* TaMn2 [P63/mmc], -3% biaxial strain in the (10-10) plane: revTPSS (remark: doubtful) magnetic moment per atom 0.20 μB per atom
* MnPtTe2 [Pmma], +2% uniaxial strain along [100]: HSE magnetic moment per atom 1.03 μB per atom
* BiLaO₆Ru₂ [R32], pressure: 7.5 GPa: GGA-PBE magnetic moment per atom 0.21 μB per atom
* FeNiSnZn [P4mm]: GGA-PBE magnetic moment per atom 0.62 μB per atom
* VFe2Co [P4/mmm], +1.5% uniaxial strain along [100]: r²SCAN (remark: doubtful) magnetic moment per atom 1.31 μB per atom
* Co₃FeNi₂ [P3m1]: GGA-PBEsol (remark: doubtful) magnetic moment per atom 1.36 μB per atom
* RbCrSi3O8 [P-1]: r²SCAN magnetic moment per atom 0.23 μB per atom
* Ti3VO8 [C222], -3% uniaxial strain along [100]: PBEsol+U magnetic moment per atom 0.08 μB per atom
* AgNi [R-3m]: DFT-LDA magnetic moment per atom 0.12 μB per atom
* vanadium(IV) sulfide, atomically thin sheet, at the lattice parameters of WS₂: GGA-PBE magnetic moment per atom 0.32 μB per atom
* Na2IrO3 [C2/m]: r²SCAN magnetic moment per atom 0.17 μB per atom
* strontium chromium rhenium oxide [Fm-3m], +3% equibiaxial strain in (111): GGA-PBE (remark: doubtful) magnetic moment per atom 0.10 μB per atom [measured: Sr2CrReO6 (Fm-3m): saturation moment per atom 0.129 μB (film, magnetometry)]
* CoCu [P2/m]: GGA-PBEsol magnetic moment per atom 0.76 μB per atom
* AuCoCs₂F₆ [Fm-3m], at the lattice parameters of Cs₂AgCoF₆: GGA-PBE magnetic moment per atom 0.30 μB per atom
* FeGa₂Te₄ [P-42m], pressure: 6 GPa: GGA-PBE magnetic moment per atom 0.00 μB per atom
* Ba2FeTaO6 [P4/mmm], -4.5% uniaxial strain along [110], other dimensions held: r²SCAN (remark: not the ground state) magnetic moment per atom 0.46 μB per atom
* K₂O₅Rb₂V₂ [P2₁/c]: r²SCAN magnetic moment per atom 0.00 μB per atom
* MnCu5 [P2/m]: r²SCAN+rVV10 magnetic moment per atom 0.68 μB per atom
* CoRh [P-6m2]: GGA-PBEsol magnetic moment per atom 1.20 μB per atom
* Fe2CoCu [Pmmm]: r²SCAN magnetic moment per atom 1.79 μB per atom
* MnGeSe3 [R3]: r²SCAN (remark: not the ground state) magnetic moment per atom 0.00 μB per atom
* ilmenite-type manganese metagermanate [R-3], -1.2% axial strain in the [0001] direction: revTPSS magnetic moment per atom 0.00 μB per atom
* EuCd2As2 [P-3m1], on the lattice of BaCd2As2: GGA-PBEsol magnetic moment per atom 1.39 μB per atom [measured: unstrained EuCd2As2 (trigonal layered, P-3m1): saturation moment per atom 1.42 μB (in a saturating field, 2 K, SQUID magnetisation)]
* BiCd₂CoO₆ [Cmc2₁]: PBE+U magnetic moment per atom 0.40 μB per atom